Relaxed structures from a DFT study of interstitial Ta in BAs (F-43m)

They can include metastable forms and reference structures, such as a clean host or a free molecule. Learned potentials proposed many of the starting structures, and made any amorphous part.

A periodic cell (As27B27Ta, charge +1), relaxed in DD-RSH-CAM with forces of up to 0.14 eV/Å left:
55
Lattice="-7.1767 0 7.1767 0 7.1767 7.1767 -7.1767 7.1767 0" pbc="T T T"
B -2.357 2.367 0.034
B -4.785 4.789 0.03
B -0.041 2.325 2.362
B -4.767 2.386 2.418
B -7.146 4.801 2.404
B -2.383 4.77 2.409
B -4.827 7.107 2.356
B -9.525 7.181 2.405
As -3.575 3.579 3.604
As -5.98 5.975 3.608
As -8.356 8.351 3.608
B -4.886 9.432 4.708
B -7.149 2.371 4.829
B -4.775 4.771 4.801
B -2.373 7.135 4.814
B -11.955 7.177 4.824
B -7.131 7.201 4.815
B -9.56 9.556 4.801
B -7.193 11.957 4.815
B -9.398 4.913 4.934
As -5.974 3.578 5.993
As -3.579 5.968 5.992
As -10.754 8.358 5.991
As -8.363 10.751 5.994
As -8.273 6.061 6.093
As -5.958 8.38 6.051
B -4.821 2.333 7.138
B -7.136 4.773 7.226
B -9.56 7.197 7.227
B -4.745 7.163 7.214
B -7.171 9.586 7.218
B -9.548 11.961 7.162
B -7.183 14.321 7.175
As -10.789 10.725 8.169
As -8.359 3.575 8.383
As -10.754 5.967 8.381
As -5.957 5.984 8.405
As -13.171 8.334 8.354
As -8.354 8.375 8.41
As -3.568 8.369 8.4
As -5.96 10.76 8.399
As -8.37 13.134 8.384
B -4.88 4.636 9.467
B -9.683 9.474 9.483
B -7.161 7.172 9.611
As -13.35 10.701 10.742
As -8.364 5.967 10.779
As -10.822 8.151 10.751
As -5.961 8.368 10.785
Ta -10.733 10.775 10.782
As -8.204 10.872 10.886
As -10.629 13.293 10.884
As -8.373 8.358 13.156
As -13.145 13.131 13.155
As -10.648 10.85 13.303

A periodic cell (As27B27Ta, net moment 1 μB), relaxed in DD-RSH-CAM with forces of up to 0.13 eV/Å left:
55
Lattice="-7.1767 0 7.1767 0 7.1767 7.1767 -7.1767 7.1767 0" pbc="T T T"
B -2.362 2.372 0.034
B -4.786 4.79 0.035
B -0.039 2.334 2.368
B -4.769 2.384 2.415
B -7.149 4.801 2.406
B -2.385 4.769 2.411
B -4.82 7.112 2.365
B -9.527 7.182 2.407
As -3.575 3.578 3.606
As -5.979 5.973 3.603
As -8.357 8.35 3.604
B -4.881 9.443 4.721
B -7.152 2.377 4.824
B -4.776 4.771 4.802
B -2.374 7.139 4.815
B -11.954 7.179 4.824
B -7.131 7.198 4.815
B -9.559 9.554 4.802
B -7.191 11.955 4.817
B -9.419 4.906 4.926
As -5.975 3.576 5.995
As -3.575 5.968 5.995
As -10.753 8.354 5.995
As -5.96 8.373 6.036
As -8.362 10.753 5.996
As -8.278 6.045 6.077
B -4.812 2.339 7.142
B -7.137 4.774 7.23
B -9.554 7.189 7.227
B -4.75 7.163 7.212
B -7.167 9.58 7.214
B -9.546 11.96 7.165
B -7.181 14.326 7.177
As -10.785 10.723 8.184
As -8.362 3.572 8.383
As -10.759 5.967 8.382
As -5.955 5.979 8.407
As -13.165 8.341 8.36
As -8.352 8.375 8.407
As -3.566 8.364 8.394
As -5.967 10.764 8.394
As -8.368 13.138 8.382
B -4.872 4.659 9.481
B -9.659 9.47 9.491
B -7.159 7.171 9.612
As -10.804 8.162 10.74
As -13.344 10.706 10.741
As -8.362 5.967 10.782
As -5.963 8.367 10.79
Ta -10.761 10.753 10.768
As -8.218 10.857 10.857
As -10.639 13.29 10.871
As -8.375 8.364 13.157
As -13.144 13.132 13.158
As -10.65 10.86 13.314

A periodic cell (As27B27Ta, charge -1), relaxed in DD-RSH-CAM with forces of up to 0.15 eV/Å left:
55
Lattice="-7.1767 0 7.1767 0 7.1767 7.1767 -7.1767 7.1767 0" pbc="T T T"
B -7.182 7.182 0.022
B -0.003 2.407 2.403
B -7.192 4.819 2.424
B -9.546 7.169 2.426
B -4.729 2.446 2.511
As -3.554 3.638 3.594
As -5.983 5.995 3.596
As -8.376 8.385 3.596
B -7.198 2.401 4.813
B -4.802 4.789 4.796
B -11.962 7.161 4.815
B -7.185 7.187 4.773
B -2.421 7.184 4.841
B -9.584 9.564 4.797
B -7.184 11.946 4.84
As -5.958 8.41 5.824
As -6.004 3.583 5.966
As -8.376 5.991 5.964
As -3.615 5.976 6.008
As -10.786 8.36 5.966
As -8.392 10.748 6.003
B -7.21 4.744 7.135
B -9.618 7.159 7.137
B -4.701 7.258 7.122
B -7.088 9.69 7.118
B -9.549 2.434 7.186
B -4.799 2.39 7.177
B -11.921 4.821 7.186
B -9.585 11.955 7.212
As -5.986 10.941 8.34
As -8.376 3.614 8.373
As -6.126 5.809 8.409
As -10.746 5.992 8.374
As -8.554 8.244 8.408
Ta -6.016 8.346 8.389
As -13.161 8.381 8.383
As -3.429 8.386 8.361
As -10.784 10.758 8.386
As -8.383 13.158 8.393
B -7.386 6.98 9.514
B -9.541 4.822 9.593
B -11.957 7.187 9.579
B -9.59 9.556 9.586
B -11.984 11.953 9.587
As -8.369 10.749 10.75
As -10.762 8.384 10.78
As -13.158 10.78 10.779
As -10.788 13.168 10.754
As -8.394 5.973 10.857
As -5.885 8.473 10.926
B -11.935 9.608 11.935
B -9.568 11.968 11.946
As -8.386 8.384 13.173
As -10.755 10.785 13.151
As -13.156 13.153 13.177

A periodic cell (As27B27Ta, charge +5), relaxed in DD-RSH-CAM:
55
Lattice="-7.1767 0 7.1767 0 7.1767 7.1767 -7.1767 7.1767 0" pbc="T T T"
B -2.381 2.356 0.037
B -4.844 4.82 0.037
B -7.199 7.177 0.042
B -2.39 0.034 2.372
B -0.062 2.373 2.364
B -7.162 4.807 2.365
B -2.418 4.781 2.396
B -4.83 7.142 2.37
As -3.612 3.589 3.579
As -5.991 5.966 3.591
As -8.408 8.389 3.592
B -7.198 7.178 4.729
B -4.856 0.034 4.84
B -7.171 2.346 4.838
B -2.425 2.403 4.776
B -9.532 4.826 4.818
B -4.799 4.773 4.776
B -0.053 4.83 4.837
B -2.368 7.142 4.84
B -4.865 9.524 4.823
As -5.998 3.597 5.964
As -8.358 6.022 6.01
As -3.62 5.966 5.97
As -6.04 8.332 6.012
As -10.78 8.386 5.969
As -8.402 10.756 5.964
B -4.846 2.363 7.145
B -2.376 4.814 7.145
B -7.199 4.756 7.165
B -9.622 7.178 7.167
B -4.778 7.173 7.168
B -7.201 9.597 7.166
As -10.788 10.765 8.165
As -6.048 6.026 8.328
As -8.353 8.326 8.327
As -8.404 3.603 8.375
As -10.776 5.974 8.379
As -13.179 8.376 8.389
As -3.624 8.377 8.381
As -5.998 10.75 8.376
As -8.397 13.155 8.388
B -4.859 4.828 9.49
B -9.539 9.527 9.49
B -7.2 7.176 9.592
B -4.805 9.572 9.573
As -8.403 5.971 10.757
As -10.768 8.169 10.774
As -5.997 8.382 10.757
As -8.193 10.745 10.765
As -13.383 10.787 10.765
Ta -10.79 10.763 10.777
As -10.807 13.36 10.775
As -8.382 8.356 13.188
As -13.195 13.173 13.188
As -10.788 10.765 13.375

A periodic cell (As27B27Ta, charge +4, net moment 1 μB), relaxed in DD-RSH-CAM with forces of up to 0.34 eV/Å left:
55
Lattice="-7.1767 0 7.1767 0 7.1767 7.1767 -7.1767 7.1767 0" pbc="T T T"
B -4.805 4.801 0.05
B -7.166 7.164 0.041
B -2.35 2.35 0.05
B -4.77 2.384 2.416
B -7.13 4.796 2.383
B -2.385 4.767 2.416
B -4.798 7.132 2.385
B -9.534 7.195 2.386
B -7.203 9.531 2.383
As -3.578 3.576 3.597
As -5.96 5.958 3.604
As -8.373 8.37 3.604
B -7.135 2.343 4.849
B -9.479 4.835 4.833
B -4.767 4.764 4.795
B -2.344 7.133 4.849
B -11.987 7.194 4.849
B -7.165 7.164 4.757
B -4.848 9.493 4.831
B -9.565 9.564 4.795
B -7.197 11.985 4.849
As -5.963 3.581 5.985
As -8.319 6.014 6.036
As -3.584 5.958 5.986
As -6.011 8.316 6.035
As -10.748 8.37 5.986
As -8.369 10.746 5.985
B -4.81 2.346 7.156
B -7.162 4.744 7.192
B -9.586 7.169 7.193
B -4.746 7.16 7.193
B -7.169 9.583 7.192
B -9.522 11.981 7.156
As -10.755 10.753 8.168
As -8.368 3.586 8.393
As -10.744 5.96 8.394
As -6.002 6.003 8.357
As -8.329 8.325 8.357
As -13.148 8.36 8.393
As -3.587 8.368 8.394
As -5.964 10.742 8.393
As -8.36 13.144 8.393
B -4.803 4.787 9.486
B -9.527 9.541 9.489
B -7.165 7.164 9.61
As -8.368 5.96 10.772
As -10.762 8.165 10.806
As -5.964 8.367 10.773
As -13.342 10.744 10.803
Ta -10.751 10.755 10.794
As -8.167 10.761 10.805
As -10.746 13.337 10.806
As -8.353 8.351 13.189
As -13.155 13.153 13.189
As -10.753 10.753 13.358

A periodic cell (As27B27Ta, charge +3, net moment 2 μB), relaxed in DD-RSH-CAM with forces of up to 0.11 eV/Å left:
55
Lattice="-7.1767 0 7.1767 0 7.1767 7.1767 -7.1767 7.1767 0" pbc="T T T"
B -2.365 2.366 0.025
B -4.811 4.807 0.025
B -7.177 7.175 0.018
B -2.36 0.034 2.371
B -4.781 2.395 2.399
B -0.038 2.359 2.369
B -7.139 4.814 2.369
B -2.396 4.779 2.4
B -4.817 7.139 2.371
As -3.588 3.587 3.586
As -5.978 5.975 3.594
As -8.376 8.375 3.595
B -4.817 0.029 4.822
B -7.147 2.359 4.823
B -2.398 2.397 4.784
B -4.778 4.776 4.783
B -0.03 4.814 4.823
B -9.476 4.868 4.803
B -2.359 7.144 4.822
B -7.177 7.175 4.765
B -4.877 9.481 4.802
As -5.976 3.59 5.974
As -8.336 6.017 6.036
As -3.59 5.972 5.974
As -6.017 8.333 6.036
As -10.763 8.377 5.974
As -8.377 10.76 5.974
B -4.818 2.36 7.145
B -2.358 4.813 7.145
B -7.168 4.758 7.186
B -9.594 7.184 7.186
B -4.759 7.166 7.186
B -7.185 9.591 7.186
As -10.765 10.763 8.165
As -8.378 3.592 8.378
As -10.761 5.973 8.379
As -6.001 6.003 8.356
As -8.352 8.347 8.356
As -13.16 8.369 8.375
As -3.593 8.377 8.379
As -5.975 10.758 8.378
As -8.37 13.157 8.375
B -4.815 4.798 9.488
B -9.539 9.55 9.489
B -7.176 7.175 9.593
As -8.377 5.972 10.763
As -10.791 8.18 10.786
As -5.976 8.378 10.762
As -13.348 10.74 10.782
Ta -10.765 10.763 10.769
As -8.182 10.786 10.782
As -10.738 13.346 10.786
As -8.366 8.363 13.165
As -13.164 13.163 13.165
As -10.764 10.764 13.321

A periodic cell (As27B27Ta, charge +3), relaxed in DD-RSH-CAM with forces of up to 0.32 eV/Å left:
55
Lattice="-7.1767 0 7.1767 0 7.1767 7.1767 -7.1767 7.1767 0" pbc="T T T"
B -2.365 2.372 0.034
B -4.812 4.801 0.035
B -7.177 7.175 0.025
B -2.372 0.025 2.373
B -4.782 2.393 2.406
B -0.033 2.371 2.371
B -7.144 4.802 2.371
B -2.395 4.779 2.406
B -4.805 7.148 2.373
As -3.588 3.586 3.585
As -5.972 5.971 3.587
As -8.381 8.379 3.587
B -4.812 0.024 4.832
B -7.149 2.364 4.835
B -2.398 2.396 4.785
B -4.778 4.777 4.785
B -0.028 4.809 4.835
B -9.478 4.858 4.809
B -2.364 7.149 4.832
B -7.176 7.175 4.752
B -4.875 9.492 4.808
As -5.976 3.589 5.974
As -8.331 6.027 6.021
As -3.589 5.97 5.973
As -6.022 8.323 6.021
As -10.764 8.379 5.973
As -8.377 10.76 5.974
B -4.819 2.36 7.134
B -2.357 4.813 7.134
B -7.167 4.764 7.186
B -9.594 7.185 7.186
B -4.759 7.165 7.186
B -7.186 9.586 7.186
As -10.765 10.763 8.129
As -8.376 3.599 8.377
As -10.756 5.97 8.377
As -6.003 6.008 8.363
As -8.35 8.342 8.363
As -13.158 8.374 8.373
As -3.597 8.38 8.377
As -5.977 10.75 8.377
As -8.372 13.152 8.373
B -4.783 4.757 9.447
B -9.57 9.593 9.447
B -7.177 7.175 9.602
Ta -10.765 10.764 10.745
As -8.377 5.972 10.767
As -10.787 8.188 10.808
As -5.976 8.378 10.767
As -13.346 10.739 10.809
As -8.184 10.787 10.81
As -10.743 13.338 10.809
As -8.367 8.366 13.17
As -13.163 13.16 13.17
As -10.765 10.763 13.308

A periodic cell (As27B27Ta, charge +1, net moment 2 μB), relaxed in DD-RSH-CAM with forces of up to 0.18 eV/Å left:
55
Lattice="-7.1767 0 7.1767 0 7.1767 7.1767 -7.1767 7.1767 0" pbc="T T T"
B -2.37 2.373 0.03
B -4.807 4.802 0.031
B -7.178 7.173 0.008
B -2.367 0.027 2.375
B -4.781 2.394 2.402
B -0.033 2.362 2.372
B -7.148 4.809 2.375
B -2.395 4.78 2.402
B -4.811 7.147 2.375
As -3.588 3.586 3.59
As -5.98 5.979 3.586
As -8.373 8.369 3.586
B -4.803 0.023 4.82
B -7.154 2.374 4.82
B -4.783 4.78 4.786
B -0.024 4.8 4.819
B -9.489 4.864 4.832
B -7.175 7.175 4.774
B -2.374 7.152 4.818
B -4.865 9.498 4.824
B -9.571 9.568 4.787
As -5.981 3.588 5.979
As -8.337 6.01 6.021
As -3.588 5.978 5.978
As -6.009 8.341 6.016
As -10.765 8.371 5.979
As -8.372 10.762 5.978
B -4.814 2.361 7.137
B -2.365 4.808 7.139
B -7.166 4.772 7.195
B -9.582 7.182 7.192
B -4.768 7.169 7.191
B -7.182 9.581 7.191
As -10.765 10.756 8.156
As -8.373 3.587 8.376
As -10.766 5.976 8.377
As -5.988 5.993 8.373
As -13.161 8.369 8.367
As -8.359 8.358 8.371
As -3.586 8.375 8.376
As -5.98 10.763 8.377
As -8.372 13.156 8.367
B -4.808 4.766 9.47
B -9.561 9.563 9.469
B -7.175 7.175 9.597
Ta -10.768 10.768 10.744
As -8.375 5.976 10.771
As -10.795 8.202 10.78
As -5.978 8.375 10.772
As -13.336 10.729 10.777
As -8.202 10.798 10.786
As -10.72 13.33 10.798
As -8.373 8.372 13.16
As -13.157 13.154 13.159
As -10.763 10.767 13.312

A periodic cell (As27B27Ta, charge +1), relaxed in DD-RSH-CAM with forces of up to 0.29 eV/Å left:
55
Lattice="-7.1767 0 7.1767 0 7.1767 7.1767 -7.1767 7.1767 0" pbc="T T T"
B -2.374 2.377 0.011
B -4.801 4.795 0.01
B -2.346 0.026 2.373
B -0.038 2.342 2.367
B -4.779 2.395 2.398
B -7.144 4.827 2.372
B -2.398 4.778 2.397
B -4.832 7.142 2.366
As -3.588 3.587 3.588
As -5.988 5.989 3.593
As -8.366 8.361 3.593
B -4.789 0.015 4.794
B -7.154 2.384 4.799
B -4.783 4.782 4.787
B -0.025 4.79 4.798
B -9.419 4.92 4.826
B -7.172 7.18 4.808
B -2.386 7.154 4.794
B -4.923 9.436 4.795
B -9.57 9.567 4.787
As -5.984 3.588 5.977
As -3.588 5.982 5.975
As -10.766 8.366 5.974
As -8.371 10.762 5.977
As -8.325 6.023 6.079
As -6.013 8.343 6.071
B -4.819 2.355 7.127
B -2.364 4.813 7.132
B -7.154 4.766 7.217
B -9.587 7.197 7.215
B -4.763 7.157 7.213
B -7.196 9.587 7.215
As -10.771 10.759 8.131
As -13.169 8.361 8.349
As -8.376 3.58 8.377
As -10.772 5.975 8.376
As -5.975 5.979 8.396
As -8.375 8.374 8.396
As -3.579 8.375 8.379
As -5.976 10.771 8.379
As -8.365 13.161 8.352
B -4.806 4.731 9.481
B -9.58 9.588 9.483
B -7.176 7.176 9.596
Ta -10.758 10.771 10.743
As -8.38 5.974 10.764
As -10.878 8.197 10.81
As -5.973 8.376 10.764
As -13.34 10.668 10.797
As -8.2 10.869 10.816
As -10.643 13.321 10.825
As -8.378 8.377 13.131
As -13.152 13.148 13.131
As -10.751 10.774 13.258
B -7.179 7.172 14.332

A periodic cell (As27B27Ta, charge +2, net moment 3 μB), relaxed in DD-RSH-CAM with forces of up to 0.11 eV/Å left:
55
Lattice="-7.1767 0 7.1767 0 7.1767 7.1767 -7.1767 7.1767 0" pbc="T T T"
B -7.165 7.164 0.03
B -2.352 2.351 0.053
B -4.803 4.8 0.053
B -4.771 2.383 2.415
B -7.135 4.798 2.387
B -2.384 4.768 2.415
B -4.801 7.13 2.388
B -9.53 7.197 2.388
B -7.197 9.529 2.387
As -3.577 3.575 3.602
As -5.967 5.964 3.602
As -8.364 8.364 3.602
B -7.138 2.351 4.837
B -4.77 4.767 4.799
B -2.352 7.133 4.838
B -11.979 7.195 4.838
B -7.166 7.164 4.779
B -9.561 9.56 4.799
B -7.193 11.976 4.837
B -9.499 4.831 4.853
B -4.832 9.498 4.852
As -5.967 3.577 5.99
As -8.332 5.997 6.021
As -3.58 5.963 5.992
As -5.999 8.332 6.02
As -10.751 8.365 5.992
As -8.365 10.751 5.99
B -7.165 4.753 7.195
B -9.575 7.164 7.195
B -4.756 7.164 7.195
B -11.978 9.53 7.165
B -7.166 9.575 7.195
B -9.53 11.974 7.165
As -10.754 10.752 8.207
As -8.364 3.577 8.391
As -10.753 5.965 8.391
As -5.995 5.993 8.36
As -8.336 8.335 8.36
As -13.147 8.358 8.389
As -3.578 8.363 8.391
As -5.968 10.751 8.391
As -8.361 13.146 8.389
B -4.821 4.823 9.517
B -9.51 9.505 9.517
B -7.166 7.164 9.606
As -8.365 5.963 10.78
As -10.754 8.178 10.775
As -5.967 8.364 10.78
As -13.324 10.753 10.773
Ta -10.753 10.753 10.78
As -8.185 10.751 10.773
As -10.754 13.326 10.775
As -8.358 8.356 13.181
As -13.149 13.148 13.181
As -10.754 10.753 13.363

A periodic cell (As27B27Ta, net moment 1 μB), relaxed in r2SCAN with forces of up to 0.17 eV/Å left:
55
Lattice="-7.1767 0 7.1767 0 7.1767 7.1767 -7.1767 7.1767 0" pbc="T T T"
B -0.01 0.013 0.019
B -0.014 2.4 2.408
B -7.194 4.814 2.43
B -9.568 7.188 2.431
B -4.797 7.186 2.408
B -4.658 2.544 2.542
As -5.993 5.988 3.602
As -8.389 8.381 3.601
As -3.521 3.68 3.686
B -7.228 7.15 4.749
B -7.202 2.42 4.821
B -4.794 4.822 4.835
B -11.951 7.182 4.819
B -2.409 7.209 4.822
B -9.553 9.582 4.834
B -7.167 11.972 4.815
As -6.025 8.354 5.79
As -5.999 3.596 5.989
As -8.401 5.974 5.971
As -3.602 6.011 6.018
As -10.774 8.377 5.991
As -8.369 10.783 6.013
B -4.919 7.093 7.099
B -7.271 9.484 7.103
B -9.568 2.428 7.194
B -4.799 2.398 7.193
B -7.239 4.734 7.15
B -11.943 4.816 7.191
B -9.627 7.147 7.154
B -9.578 11.979 7.215
As -6.049 5.78 8.345
As -8.397 3.6 8.385
As -10.769 5.985 8.383
As -8.581 8.339 8.352
As -13.168 8.383 8.386
Ta -5.998 8.381 8.385
As -10.776 10.773 8.389
As -8.384 13.175 8.396
As -3.458 8.499 8.48
As -5.879 10.928 8.477
B -7.3 7.078 9.502
B -9.55 4.827 9.598
B -9.606 9.586 9.601
B -11.966 11.945 9.597
As -8.377 6.006 10.814
As -10.777 8.385 10.779
As -13.165 10.773 10.777
As -8.381 10.765 10.766
As -10.788 13.17 10.765
As -5.886 8.494 10.927
B -11.961 9.588 11.949
B -9.595 11.959 11.964
As -8.386 8.394 13.179
As -10.782 10.768 13.167
As -13.156 13.172 13.173
